When As2Sb2SeTe5 (Pm) (+1% biaxial strain in the (001) plane, other dimensions held) is calculated with SevenNet-0+D3(BJ) (machine-learned potential), the strain energy is 1.596 meV/atom and the mean in-plane stress σ_∥ (positive = tensile) is 0.866 GPa.
We ran PBE+D3(BJ) on trigonal Sn3S2Se4 (P-3m1) (P-3m1 site ordering, fraction of unlike pairs = 33%) and found that its calculated minimum direct energy gap is 0.840 eV.
When tetragonal magnesium hafnate (I4/mcm) is calculated with AM05, the effective mass of electrons is 0.33 m0.
We ran PBE on hexagonal Cr5BSi3 (P6_3/mcm) and found that its largest local spin magnetic moment μ_spin is 0.750 μB.
We ran PBEsol on tetragonal barium lead zirconium oxide (Ba2PbZr3O9) (P4/mmm) (pressurized to 10 GPa) and found that its effective mass of electrons is 0.54 m0.
When CsLaCl4 (R-3m) is calculated with PBEsol, the elastic stiffness constant C33 is 30.77 GPa and the elastic stiffness constant C44 is 12.83 GPa.
We ran AM05 on trigonal manganese vanadium antimonide (MnVSb2) (P-3m1) and found that its mean density of states in a window of roughly ±0.2 eV centred on E_F is 0.920 states/eV per atom, its ⟨v_F⟩ is 2.106 10⁵ m/s, its spin polarization around the Fermi energy is 23.68 % and its largest local spin magnetic moment μ_spin is 2.874 μB.
We ran PBEsol on monoclinic intermetallic Au7Cu (C2/m) ((100) in-plane biaxial strain of +2%) and found that its a is 9.757 Å, its unit-cell edge length b is 5.868 Å, its unit cell dimension c is 5.065 Å, its density ρ is 17.69 g/cm^3, its average nearest-neighbor distance is 2.792 Å and its minimum first-shell distance around Au is 2.739 Å.
We ran r2SCAN on rhombohedral lanthanum yttrium oxide (La5YO9) (R3) ((0001) in-plane biaxial strain of +3.6%) and found that its calculated electronic band gap is 3.96 eV.
We ran LDA on trigonal tantalum tungsten nitride (TaWN2) (P3m1) and found that its mean density of states in a window of roughly ±0.2 eV centred on E_F is 0.722 states/eV per atom and its ⟨v_F⟩ is 2.913 10⁵ m/s.
When orthorhombic NiVGe2Si2 (F222) is calculated with PBEsol (remark: doubtful: it includes the strain energy of another functional's geometry), the formation energy per atom is -0.07 eV/atom.
When monoclinic Ga6P2AsSb3 (Pm) ((001) in-plane biaxial strain of -1.6%) is calculated with PBEsol, the strain energy is 5.787 meV/atom and the mean in-plane stress σ_∥ (positive = tensile) is -2.340 GPa.
We ran HSE06 on Ge3TiO8 (P2/m) (on the lattice of Ge3SiO8) and found that its calculated minimum direct energy gap is 3.341 eV.
When trigonal strontium calcium niobium oxide (Sr3CaNb2O9) (P-3m1) is calculated with r2SCAN+rVV10, the effective mass of electrons is 0.73 m0.
We ran revPBE on monoclinic Ge2SSe3 (C2) and found that its calculated electronic band gap is 1.90 eV.
We ran PET-OMat-S (machine-learned potential) on orthorhombic tungsten molybdenum nitride (W3Mo5N8) (Pmm2) (Pmm2 site ordering, fraction of unlike pairs = 56%) (remark: without LO-TO splitting) and found that its highest optical phonon frequency at Γ is 607 1/cm.
When trigonal cadmium manganese selenide (CdMnSe2) (P3m1) is calculated with r2SCAN (remark: not the ground state), the largest local spin magnetic moment μ_spin is 4.333 μB.
We ran PBE on rhombohedral indium scandium oxide (InScO3) (R3c) and found that its elastic stiffness constant C13 is 106.1 GPa, its elastic stiffness constant C33 is 221.2 GPa, its elastic stiffness constant C44 is 67.47 GPa, its Poisson's ratio from the Hill-averaged bulk and shear moduli is 0.315, its speed of sound (longitudinal, polycrystalline) is 6.797 km/s and its S-wave velocity of the polycrystalline material is 3.531 km/s.
We ran GFN1-xTB (tight binding) on hexagonal AlB5P6 (P-6m2) and found that its shear modulus (VRH average) is 23.26 GPa, its polycrystalline Young's modulus (Hill) is 61.98 GPa, its elastic stiffness constant C11 is 275.6 GPa, its elastic stiffness constant C12 is 172.6 GPa, its elastic stiffness constant C13 is 6.51 GPa and its elastic stiffness constant C33 is 19.42 GPa.
When orthorhombic tungsten molybdenum oxide (W3MoO12) (Amm2) (-1.2% [010] uniaxial strain) is calculated with r2SCAN (remark: doubtful), the direction-averaged hole mass m_h (harmonic mean) is 1.594 m0.
When tetragonal strontium lead zirconium oxide (SrPbZr2O6) (I-42m) is calculated with PBE, the density ρ is 6.689 g/cm^3, the average nearest-neighbor distance is 2.212 Å, the a is 5.820 Å, the unit cell dimension c is 8.403 Å and the average Pb-site bond length (4 nearest neighbors) is 2.666 Å.
We ran PBE on zinc-blende aluminum phosphide and found that its volume per atom is 21.1 Å³ per atom.
When orthorhombic platinum nickel germanide (PtNiGe2) (Pmn2_1) is calculated with PBEsol, the total density of states (TDOS) at E_F is 0.324 states/eV per atom.
We ran PBEsol on orthorhombic lead zirconate (Amm2) ((001) in-plane biaxial strain of +1.6%) and found that its calculated minimum direct energy gap is 2.780 eV.
We ran HSE06@PBE on Sr2PbSnO6 (C2/m) and found that its calculated minimum direct energy gap is 1.849 eV.
When Hf2ZrSiO8 (P2) (on the lattice of Hf2ZrTiO8) is calculated with r2SCAN, the calculated electronic band gap is 4.15 eV.
When rhombohedral cadmium mercury selenide (Cd3HgSe4) (R3m) is calculated with PBEsol, the volume per atom is 28.4 Å³ per atom.
When tetragonal SnSi4C5 (I-4m2) is calculated with PBE (remark: without LO-TO splitting), the highest optical phonon frequency at Γ is 868 1/cm.
When tetragonal molybdenum iron gallium germanide (MoFeGa2Ge2) (P-4m2) (-1.6% [100] uniaxial strain) is calculated with PET-OMat-S (machine-learned potential), the strain energy is 0.434 meV/atom and the uniaxial tensile stress (negative in compression) is -0.606 GPa.
When tetragonal zinc gallium aluminum selenide (ZnGaAlSe4) (I-4) is calculated with PBEsol, the volume per atom is 23.5 Å³ per atom.
We ran SCAN on MoSiC2 (P-4m2) and found that its formation energy per atom is 0.43 eV/atom.
When rock-salt cadmium telluride (Fm-3m) is calculated with LAK, the volume per atom is 30.2 Å³ per atom. When CdTe (F-43m) is measured, the volume is 34.01 Å³/atom (diffraction).